* cubic LaAlO3 in Pm-3m, +1.5% biaxial strain in the (111) plane: GGA-PBE (remark: without LO-TO splitting) ω_max(Γ) 624 cm-1
* TiAl2BaO6 in R32, rhombohedral: MACE-MPA-0 (machine-learned potential) (remark: without LO-TO splitting) ω_max(Γ) 769 cm-1
* BiCoZr in F-43m, cubic, +0.75% uniaxial deformation along [110]: PET-OMAD-S (machine-learned potential) (remark: without LO-TO splitting) ω_max(Γ) 220 cm-1
* ordered MoSe1.5Te0.5 in P3m1, trigonal, (0001) in-plane biaxial strain of +1.6%: PBE+D3(BJ) (remark: without LO-TO splitting) ω_max(Γ) 338 cm-1
* rock salt LaAs, under biaxial strain of +4.5% in the (001) plane, other dimensions fixed: SevenNet-l3i5 (machine-learned potential) (remark: without LO-TO splitting) ω_max(Γ) 97 cm-1
* anatase TiO2 in I41/amd, tetragonal: GGA-PBEsol (remark: without LO-TO splitting) ω_max(Γ) 621 cm-1 [experiment: highest zone-centre phonon 639 cm⁻¹ (anatase, powder, Raman)]
* InSbSe3, nanosheet: GGA-PBE (remark: without LO-TO splitting) ω_max(Γ) 201 cm-1
* L12 AgAu3 in Pm-3m: PET-OMat-S (machine-learned potential) (remark: without LO-TO splitting) ω_max(Γ) 143 cm-1
* Ni2GeNb in Pmmn, orthorhombic: GGA-PBEsol (remark: without LO-TO splitting) ω_max(Γ) 292 cm-1
* Ta6CN2 in P312, trigonal: PET-OMAD-S (machine-learned potential) (remark: without LO-TO splitting) ω_max(Γ) 690 cm-1
* MgZnO2 in R-3m, -1.5% uniaxial strain along [0001]: PBE+U+D3(BJ)-ATM (remark: without LO-TO splitting) ω_max(Γ) 544 cm-1
* SnSiGe2 in P3m1, +2.4% uniaxial strain along [11-20], other dimensions held: GGA-PBE (remark: without LO-TO splitting) ω_max(Γ) 354 cm-1
* SbVS4 in P-6m2, hexagonal: rVV10 (remark: without LO-TO splitting) ω_max(Γ) 346 cm-1
* VWS4 in P-6m2, hexagonal: rev-vdW-DF2 (remark: without LO-TO splitting) ω_max(Γ) 422 cm-1
* V4Pb3Ba3S16 in C2/m, monoclinic: PET-OMat-S (machine-learned potential) (remark: without LO-TO splitting) ω_max(Γ) 513 cm-1
* CoCu2Se3 in P-6m2, hexagonal: MACE-MPA-0 (machine-learned potential) (remark: without LO-TO splitting) ω_max(Γ) 250 cm-1
* ordered MoS1.75Se0.25 in P3m1, trigonal: GFN1-xTB (tight binding) (remark: doubtful: it relaxed to a cell whose proportions differ from the given one's by over 8%; without LO-TO splitting) ω_max(Γ) 404 cm-1
* InNbYC in P63mc, hexagonal: SevenNet-0 (machine-learned potential) (remark: without LO-TO splitting) ω_max(Γ) 454 cm-1
* TiSnN2 in R-3m, rhombohedral: LDA (remark: without LO-TO splitting) ω_max(Γ) 519 cm-1
* SnGeSi2O8 in Immm: rigid-ion Morse (force field) (remark: without LO-TO splitting) ω_max(Γ) 1022 cm-1
* wurtzite InN in P63mc: PET-OMat-S (machine-learned potential) (remark: without LO-TO splitting) ω_max(Γ) 536 cm-1 [experiment: InN (F-43m): highest zone-centre phonon 457 cm⁻¹ (film, Raman scattering)]
* CuAg2Co in P2/m, monoclinic: MACE-MPA-0 (machine-learned potential) (remark: without LO-TO splitting) ω_max(Γ) 211 cm-1
* Ti3MoSi4 in Pmmm, -0.75% biaxial strain in the (010) plane: GGA-PBEsol (remark: without LO-TO splitting) ω_max(Γ) 420 cm-1
* 1T-HfSe2 in P-3m1, trigonal, (0001) in-plane biaxial strain of -1.6%: PET-OMAD-S+D3(BJ) (machine-learned potential) (remark: without LO-TO splitting) ω_max(Γ) 231 cm-1
* In2S3 in R-3m, -1.5% biaxial strain in the (0001) plane: LDA (remark: without LO-TO splitting) ω_max(Γ) 304 cm-1 [experiment: unstrained In2S3 (beta, I41/amd): highest zone-centre phonon 368 cm⁻¹ (300 K, Raman)]
* tausonite (TiSrO3), under biaxial strain of +1% in the (001) plane, other dimensions fixed: GGA-PBE (remark: without LO-TO splitting) ω_max(Γ) 498 cm-1 [experiment: unstrained TiSrO3 (cubic perovskite, Pm-3m): highest zone-centre phonon 546 cm⁻¹ (earlier experimental reports)]
* SiO2 in P6222, hexagonal, -0.5% uniaxial deformation along [0001]: non-SCC DFTB (tight binding) (remark: without LO-TO splitting) ω_max(Γ) 1212 cm-1 [experiment: unstrained SiO2 (P42/mnm): highest zone-centre phonon 966.2 cm⁻¹ (Raman)]
* TaLaPb2O6 in C2/m, monoclinic: SevenNet-l3i5+D3(BJ) (machine-learned potential) (remark: without LO-TO splitting) ω_max(Γ) 735 cm-1
* MgSiP2 in P3m1, trigonal, using the MgSiAs2 cell parameters: r²SCAN (remark: without LO-TO splitting) ω_max(Γ) 517 cm-1
* MoW2C3Si3 in I4mm, tetragonal: PET-MAD-S 1.6 (machine-learned potential) (remark: without LO-TO splitting) ω_max(Γ) 1125 cm-1
* ordered Si0.5Ge0.25Sn0.25 in P3m1, trigonal: r²SCAN (remark: without LO-TO splitting) ω_max(Γ) 457 cm-1
* Zr2RuN3 in P-3m1: PET-OMat-S (machine-learned potential) (remark: without LO-TO splitting) ω_max(Γ) 533 cm-1